Computed values

| compound | space group | case | expt. | method | remark | result |
|---|---|---|---|---|---|---|
| orthorhombic ordered BiSeI0.5Cl0.5 | Pmn21, orthorhombic | - | - | r2SCAN | - | calculated lowest direct bandgap 1.982 eV |
| hexagonal NbN | P63/mmc, hexagonal | in the unit cell of ZrN | - | MS2 | doubtful | average Fermi velocity 4.637 10⁵ m/s |
| monoclinic Sr4AlTaO8 | C2/m, monoclinic | - | - | PET-MAD-S 1.6 (machine-learned potential) | - | average volume per atom 13.7 A^3/atom |
| tetragonal Cu2CN2 | I4/mmm, tetragonal | (100) plane strained biaxially by -0.75% | - | vdW-DF-cx | - | average volume per atom 12.1 A^3/atom |
| orthorhombic ordered Hf0.75Zr0.25O2 | Pmm2, orthorhombic | - | - | PBE0@PBE | - | calculated bandgap 7.11 eV |
| orthorhombic LiAgSiO3 | Pmm2, orthorhombic | - | - | MACE-MPA-0 (machine-learned potential) | - | ΔH_f -1.95 eV per atom |
| cubic Sr2GaBiO6 | Fm-3m, cubic | in the unit cell of Sr2GaTaO6 | - | PET-OMat-S (machine-learned potential) | - | bulk modulus B_0 179 GPa |
| tetragonal LaYLu2O6 | P4/mmm, tetragonal | - | - | MACE-MPA-0 (machine-learned potential) | - | average volume per atom 14.9 A^3/atom |
| tetragonal ordered NaTa0.5Nb0.5O3 | P4/mmm, tetragonal | - | - | PBE0@PBE | - | calculated bandgap 4.26 eV |
| cubic MgAgAuSn | F-43m, cubic | - | - | PET-OMAD-S (machine-learned potential) | - | average volume per atom 18.9 A^3/atom |
| hexagonal Mo3SnSe8 | P-6m2, hexagonal | in the unit cell of Mo3SnS8 | - | r2SCAN | - | electronic density of states near the Fermi level (within about 0.4 eV) 0.186 states/eV per atom |
| ScBiAl2O6 | P-3m1 | - | - | MACE-MPA-0 (machine-learned potential) | - | Hill-averaged shear modulus G_H 70.35 GPa; polycrystalline Young's modulus (Hill) 184.8 GPa; c11 214.2 GPa; c12 123.6 GPa; c13 134.4 GPa; c33 288.7 GPa |
| orthorhombic KAg2Cl3 | Immm, orthorhombic | in the unit cell of KNa2Cl3 | - | PBEsol | - | softest optical mode frequency at q = 0 (negative if unstable) -96.16 cm⁻¹ |
| trigonal Ru3Cu2 | P-3m1, trigonal | - | - | PBE | - | crystallographic density D_x 9.988 g/cc; nearest-neighbor distance averaged over all atoms 2.438 Å; lattice constant a 4.048 Å; unit-cell parameter c 5.040 Å; average distance from the Cu site to its 11 nearest neighbors 2.586 Å |
| monoclinic Ti2TaCo3 | Cm, monoclinic | uniaxial strain ∥ [001]: -1.6% | - | r2SCAN | - | electronic density of states near the Fermi level (within about 0.4 eV) 0.872 states/eV per atom; E_strain 1.022 meV per atom; uniaxial stress σ (positive in tension) -1.417 GPa |
| orthorhombic WVO4 | Cmmm, orthorhombic | - | - | PBE | - | average volume per atom 10.9 A^3/atom |
| hexagonal CoCuIn2 | P-6m2, hexagonal | P = 12 GPa | - | PBEsol | - | electronic density of states near the Fermi level (within about 0.2 eV) 0.635 states/eV per atom; spin polarization near the Fermi level -32.27 %; largest local magnetic moment (spin contribution) 0.570 μ_B |
| orthorhombic W5GeSi2 | Ima2, orthorhombic | - | - | PET-MAD-S 1.6 (machine-learned potential) | - | ΔH_f -0.04 eV per atom |
| tetragonal Bi2CoNiO6 | P4mm, tetragonal | uniaxial strain ∥ [001]: +1% | - | rev-vdW-DF2 | - | net spin moment 0.14 μB per atom |
| WSe2 | - | 2D sheet, in the unit cell of WS2 | - | PBEsol | - | electron affinity 3.59 eV |
| tetragonal YBi2O4Cl | P4/mmm, tetragonal | - | optical gap = 2.5 eV (from a Tauc plot that assumes an indirect gap, at an unstated temperature, by diffuse reflectance, on a powder) | PBE0@PBE | - | calculated bandgap 3.05 eV |
| GeSi3 | P2/m | -1% uniaxial strain along [100] | - | GFN1-xTB (tight binding) | - | average volume per atom 22.4 A^3/atom |
| rhombohedral BiTlSe2 | R-3m, rhombohedral | - | - | PBEsol | without LO-TO splitting | highest optical phonon frequency at Γ 144 cm⁻¹ |
| trigonal ordered In0.5Al0.5Sb | P3m1, trigonal | (0001) plane strained biaxially by -0.5% | - | PBEsol | - | calculated bandgap 0.42 eV |
| cubic Mg16EuAl12 | I-43m, cubic | - | - | PBE+U | - | largest local magnetic moment (spin contribution) 6.710 μ_B |
| orthorhombic TiMo2Co2Si3 | Cmcm, orthorhombic | P = 4 GPa | - | PBE | - | average volume per atom 13.1 A^3/atom |
| In2GaAlO6 | P-6m2 | - | - | PBE+D3(BJ)-ATM | without LO-TO splitting | highest optical phonon frequency at Γ 710 cm⁻¹ |
| monoclinic LuScO3 | C2/m, monoclinic | - | - | PBE | doubtful | orientationally averaged effective hole mass (harmonic average) 1.162 mₑ |
| cubic MnTe | Fm-3m, cubic | - | MnTe (NiAs type, P63/mmc): ordered moment = 5 μB (for Mn) | PBE | not the ground state | electronic density of states near the Fermi level (within about 0.2 eV) 0.669 states/eV per atom; average Fermi velocity 5.252 10⁵ m/s; spin polarization near the Fermi level -26.52 %; largest local magnetic moment (spin contribution) 3.969 μ_B |
| rhombohedral Pd3AgSn | R3m, rhombohedral | - | - | PET-OMat-S (machine-learned potential) | - | softest optical mode frequency at q = 0 (negative if unstable) 33.84 cm⁻¹ |
| orthorhombic TaMoCo4Ni2 | Amm2, orthorhombic | (010) plane strained biaxially by +1.6% | - | LDA | - | average volume per atom 11.4 A^3/atom |
| hexagonal ordered Ge0.75Si0.25 | P-6m2, hexagonal | uniaxial strain ∥ [0001]: -2% | - | GFN1-xTB (tight binding) | - | softest optical mode frequency at q = 0 (negative if unstable) 42.45 cm⁻¹ |